Simulation summary

Q: What does DFT-PBEsol give for ordered InP0.5Sb0.5 (space group Pmn21, No. 31) (remark: without LO-TO splitting)?
A: The top optical phonon is 304 cm⁻¹.

Task: estimate the hybrid DFT (HSE06) result for YCdCu (space group I4mm) (remark: without LO-TO splitting).
Answer: top optical phonon 154 cm⁻¹

Q: What does DFT-PBEsol give for Mg2Si2PSb3 (space group C2, No. 5) (remark: without LO-TO splitting)?
A: The top optical phonon is 435 cm⁻¹.

Task: estimate the MACE-MPA-0 (machine-learned potential) result for In2O (indium suboxide) (space group P63mc, No. 186) (cell parameters taken from Sc2O) (remark: without LO-TO splitting).
Answer: top optical phonon 244 cm⁻¹

Q: What does DFT (r2SCAN) give for wurtzite BeS (space group P63mc) (remark: without LO-TO splitting)?
A: The top optical phonon is 606 cm⁻¹.

Q: What does hybrid DFT (HSE06) give for NbRu3 (space group Pm-3m, No. 221) (cell parameters taken from NbNi3) (remark: without LO-TO splitting)?
A: The top optical phonon is 318 cm⁻¹.

Q: What does DFT (r2SCAN) give for RhAu (space group I41/amd, No. 141) (remark: without LO-TO splitting)?
A: The top optical phonon is 189 cm⁻¹.

Q: What does hybrid DFT (HSE06) give for ZrTiZn (space group I4mm, No. 107) (cell parameters taken from ZrTiAg) (remark: without LO-TO splitting)?
A: The top optical phonon is 238 cm⁻¹.

Q: What does DFT (r2SCAN) give for ZnInGaSe2STe (space group P1, No. 1) (remark: without LO-TO splitting)?
A: The top optical phonon is 320 cm⁻¹.

Task: estimate the DFT (r2SCAN) result for K2TiO3 (potassium metatitanate) (space group Imm2, No. 44) (remark: without LO-TO splitting).
Answer: top optical phonon 835 cm⁻¹

Task: estimate the DFT-PBEsol result for TaRh (space group P4/mmm, No. 123) (remark: without LO-TO splitting).
Answer: top optical phonon 201 cm⁻¹

Q: What does MACE-MPA-0 (machine-learned potential) give for Ni2Ag2SnSb (space group P4mm, No. 99) (remark: without LO-TO splitting)?
A: The top optical phonon is 188 cm⁻¹.

Task: estimate the SevenNet-l3i5 (machine-learned potential) result for Sn5SSe3Te (space group R3m, No. 160) (uniaxial [0001] strain of -1.5%) (remark: without LO-TO splitting).
Answer: top optical phonon 185 cm⁻¹

Task: estimate the DFT (r2SCAN) result for Ti5Cr (space group P4/mmm) (remark: without LO-TO splitting).
Answer: top optical phonon 262 cm⁻¹

Task: estimate the MACE-MPA-0 (machine-learned potential) result for Ti4CO (space group P2/m, No. 10) (cell parameters taken from Zr4CO) (remark: without LO-TO splitting).
Answer: top optical phonon 522 cm⁻¹

Q: What does EAM (force field) give for Co4CuAgAl2 (space group Cmmm, No. 65) (remark: without LO-TO splitting)?
A: The top optical phonon is 325 cm⁻¹.

Q: What does MACE-MPA-0 (machine-learned potential) give for V2W3 (space group R-3m) (remark: without LO-TO splitting)?
A: The top optical phonon is 268 cm⁻¹.

Q: What does PET-OMAD-S (machine-learned potential) give for TiAu4 (space group I4/m, No. 87) (biaxially strained by +2.4% in the (110) plane, cell otherwise fixed) (remark: without LO-TO splitting)?
A: The top optical phonon is 177 cm⁻¹.

Q: What does PET-OMat-S (machine-learned potential) give for InGaPSb (space group P21/m, No. 11) (cell parameters taken from InAlPSb) (remark: without LO-TO splitting)?
A: The top optical phonon is 297 cm⁻¹.

Task: estimate the PET-MAD-S 1.6 (machine-learned potential) result for RbLi2F3 (space group Immm, No. 71) (remark: without LO-TO splitting).
Answer: top optical phonon 465 cm⁻¹

Task: estimate the MACE-MPA-0 (machine-learned potential) result for HfZrCu2 (space group P4mm) (remark: without LO-TO splitting).
Answer: top optical phonon 171 cm⁻¹

Q: What does PET-OMat-S (machine-learned potential) give for Cd3Sc3Sb3SeS2 (space group Cm, No. 8) (remark: without LO-TO splitting)?
A: The top optical phonon is 320 cm⁻¹.

Q: What does DFT-PBEsol give for CsO (cesium peroxide) (space group Cmce, No. 64) (remark: without LO-TO splitting)?
A: The top optical phonon is 839 cm⁻¹.
In the lab, CsO (Immm) shows a highest zone-centre phonon of 742 cm⁻¹ (by Raman scattering).

Q: What does PET-OMAD-S (machine-learned potential) give for AgZnGaAl2 (space group I4mm, No. 107) (remark: without LO-TO splitting)?
A: The top optical phonon is 320 cm⁻¹.